Within PET-OMat-S (machine-learned potential), Sn5ZnSSe5 (Pm, #6) is found to have a bulk modulus of 19 GPa.

Within PBEsol, EuSnN2 (P3m1, #156) (under biaxial strain of -0.8% in the (0001) plane) is found to have a mean Fermi velocity of 0.872 10⁵ m/s and a largest spin moment on one atom of 6.465 μB.

Within r2SCAN0, SnSi2O6 (C2, #5) (cell parameters taken from GeSi2O6) is found to have a calculated smallest direct gap of 6.494 eV.

TiWSe5 (Pmn21, #31) (pressure: 2.5 GPa) was studied in PBE, where its volume equals 28.8 Å³/atom.

InGa4AlAs6 (P3m1, #156) was studied in r2SCAN, where its hole mass (harmonic mean over directions) equals 0.176 m_e.

B1 LiCl was studied in GW (G0W0 from PBE), where its calculated band gap equals 9.19 eV. When it is measured, the band gap is 9.4 eV (NaCl structure).

stannite Cu2HgGeS4 was studied in LDA (remark: doubtful: it includes the strain energy of another functional's geometry), where its energy of formation equals -0.42 eV/atom.

Within r2SCAN, CoNiCu2 (P4mm, #99) (under biaxial strain of -3.6% in the (001) plane) is found to have a calculated band gap of 0.00 eV.

SbFeO3 (R3c, #161) (+1.5% [11-20]/[0001] shear strain) was studied in PET-OMat-S (machine-learned potential), where its energy relative to the unstrained cell equals 0.148 meV/atom and its shear stress equals 0.202 GPa.

Within PET-OMAD-S (machine-learned potential), Ba2N (R-3m, #166) (pressure: 1 GPa) is found to have a volume of 31.4 Å³/atom. Measurements on Ba2N (R-3m) at ambient pressure find a volume of 35.03 Å³/atom (293 K, diffraction).

Within PBE, a freestanding sheet of WMoS4 is found to have an electron affinity of 3.99 eV.

Within HSE06@PBE, GaAlN2 (R3m) (+3% biaxial strain in the (11-20) plane, other dimensions held) is found to have a calculated band gap of 3.38 eV.

cubic CsPbCl3 (Pm-3m, #221) was studied in LDA, where its calculated band gap equals 1.32 eV.

YS (Fm-3m, #225) (cell parameters taken from LaS) was studied in optB88-vdW, where its elastic constant C44 equals 11.30 GPa, its Poisson's ratio (Hill average) equals 0.263, its longitudinal speed of sound in a polycrystal equals 3.791 km/s, its transverse speed of sound in a polycrystal equals 2.150 km/s and its elastic Debye temperature equals 241.4 K. Experimentally, YS (Fm-3m) has a longitudinal speed of sound of 5.79 km/s (from the elastic constants, on a single crystal). Experimentally, unstrained YS (Fm-3m) has a C44 of 30 GPa, a Poisson's ratio of 0.284 (single crystal, isotropic average of ultrasonic single-crystal elastic constants) and a transverse speed of sound of 3.181 km/s (single crystal, isotropic average of ultrasonic single-crystal elastic constants). Experimentally, unstrained YS (NaCl structure, Fm-3m) has a Debye temperature of 387 K (from elastic constants, from measured elastic constants).

Within PBE+D3(BJ), Sn4S5Se3 (Pm) is found to have a calculated smallest direct gap of 0.897 eV. Experimentally, SnS1.25Se0.75 (alloy, P-3m1) has an optical gap of 1.71 eV (300 K, piezoreflectance).

Within PBE, Ni2MoWSi8 (C222, #21) is found to have a density of states within about 0.4 eV of the Fermi level of 0.664 states/eV per atom.